DFT results

compound	symmetry	system	functional	remark	result	measured
WMn	Cmmm	+3.38% shear deformation between [100] and [001]	LAK	doubtful: it includes the strain energy of another functional's geometry	strain energy per atom 8.826 meV/atom	-
W2Cu3Co3	Amm2	-	PBEsol	-	heat of formation 0.19 eV per atom	-
ordered Sc0.75In0.25N	Pmmm	-	MACE-MPA-0 (machine-learned potential)	-	mean atomic volume 11.8 A^3/atom	-
wurtzite indium antimonide	P6_3mc	wurtzite-type initial configuration	PBE+D4	doubtful	shear modulus (VRH average) 18.03 GPa; Hill Young's modulus EH 47.32 GPa; C11 67.36 GPa; C12 34.47 GPa; C13 22.53 GPa; C33 84.78 GPa	InSb (F-43m): shear modulus = 23 GPa (isotropic average); InSb (zincblende, F-43m): Young's modulus = 61.9 GPa (isotropic polycrystal average)
Ca4BiAs	I4mm	1 GPa	PET-OMAD-S (machine-learned potential)	-	mean atomic volume 28.4 A^3/atom	-
NbReS4	-	2D sheet	PBE	-	average nearest-neighbor distance 2.410 angstrom; thickness d from the bottommost to the topmost atom 3.197 angstrom; a-axis length 3.207 angstrom; lattice parameter b 5.558 angstrom; average Re-site bond length (6 nearest neighbors) 2.404 angstrom	-
ordered Ga0.5Al1.5O3	R3	-	PBE	-	calculated direct band gap 5.227 eV	Ga0.5Al1.5O3 (alloy, R-3c): band gap = 7.88 eV (film, XPS energy-loss onset)
AlB3As4	P-43m	-	PBEsol	-	a-axis length 5.026 angstrom; mass density 4.696 g/cm^3; average nearest-neighbor distance 2.156 angstrom; shortest center-to-vertex distance in the Al coordination polyhedron 2.323 angstrom; d_max from Al to its first coordination shell 2.323 angstrom	-
ordered Si2.5Ge0.5C2	Imm2	-	r2SCAN	-	heat of formation -0.04 eV per atom	-
ordered Ge0.75Si1.25C	Pm	under biaxial strain of -1.6% in the (100) plane	r2SCAN	-	d_max from Si to its first coordination shell 2.470 angstrom; ε⊥ (normal to the (100) plane) 1.308 %	-
wurtzite AlAs	P63mc	on the lattice of GaAs	MACE-MPA-0 (machine-learned potential)	-	bulk elastic modulus 82 GPa	unstrained AlAs (zincblende, F-43m): bulk modulus = 77 GPa
ordered Ge0.5Si2.5N4	Pm	under biaxial strain of -0.75% in the (001) plane	PET-OMAD-S (machine-learned potential)	-	mean atomic volume 10.7 A^3/atom	-